Simulation summary

Cu4ICl3 (P-43m), -1% biaxial strain in the (111) plane | DFT-PBEsol | lowest q = 0 optical phonon frequency ν_opt (minus sign if imaginary): 32.06 1/cm
ordered Ta0.75Nb0.25Co2 (R3m, #160) | PET-OMat-S (machine-learned potential) (remark: without LO-TO splitting) | top zone-centre optical mode: 357 1/cm
t-Te, +1.5% uniaxial strain along [11-20] | PBE+rVV10L | E(ε) − E(0): 0.534 meV per atom | uniaxial stress (tension positive): 0.351 GPa
C1 N3 Ti4 (Cmmm, #65), +1.2% uniaxial strain along [001] | DFT-PBE | V/N: 9.8 Å3/atom
intermetallic Fe2PtPd (P4/mmm, #123), no spin | DFT-PBE | cell length a: 2.652 Å | c lattice constant: 7.355 Å | density: 13.27 g/cc | average distance from each atom to its closest neighbor: 2.623 Å
titanium nitride (TiN) (Fm-3m, #225), on the lattice of ZrN | PET-MAD-S 1.6 (machine-learned potential) | bulk modulus K: 89 GPa; vs measured: unstrained TiN (cubic, Fm-3m): bulk modulus = 325 GPa
AuBiO2 (P4mm) | DFT-PBE (remark: doubtful) | c lattice constant: 3.977 Å
intermetallic Ni2AuSn (Fm-3m, #225) | DFT-PBE | V/N: 14.8 Å3/atom
silver indium antimonide (Ag5In3Sb4) (Pmm2, #25), -0.8% biaxial strain in the (001) plane | DFT-PBEsol | distance from silver to the furthest atom in its first coordination sphere: 3.386 Å | lattice strain perpendicular to the (001) planes: 1.080 %
cesium strontium chloride (CsSrCl3) (Cm, #8), +1.5% uniaxial strain along [100] | PBE0@PBE | calculated band-gap energy: 7.18 eV
LaSc5Al2O12 (Cm) | SevenNet-0 (machine-learned potential) | V/N: 11.9 Å3/atom
In3Ga2AlSb6 (Cm), +1.5% biaxial strain in the (001) plane | DFT-PBEsol | V/N: 32.4 Å3/atom
Ge1 Se3 Sn2 (P-3m1, #164), +1.5% biaxial strain in the (10-10) plane | DFT-PBEsol | c lattice constant: 10.26 Å | density: 6.037 g/cc | average distance from each atom to its closest neighbor: 2.894 Å | shortest Ge nearest-neighbour distance: 2.820 Å | distance from germanium to the furthest atom in its first coordination sphere: 2.843 Å | lattice strain perpendicular to the (10-10) planes: -1.308 %
ordered Ga0.75Al0.25N (Cm, #8), +3% biaxial strain in the (001) plane | PBE0@PBE | calculated min. direct gap: 3.509 eV; vs measured: Ga0.75Al0.25N (alloy, P63mc): band gap = 3.95 eV (film, 106 nm, 300 K, spectroscopic ellipsometry)
ordered AlSe0.5S0.5 (R3m, #160) | PBE+D3 | bulk modulus K: 34 GPa
cobalt ruthenium silicide (Co2RuSi6) (P-3m1, #164) | PET-OMat-S (machine-learned potential) | bulk modulus K: 153 GPa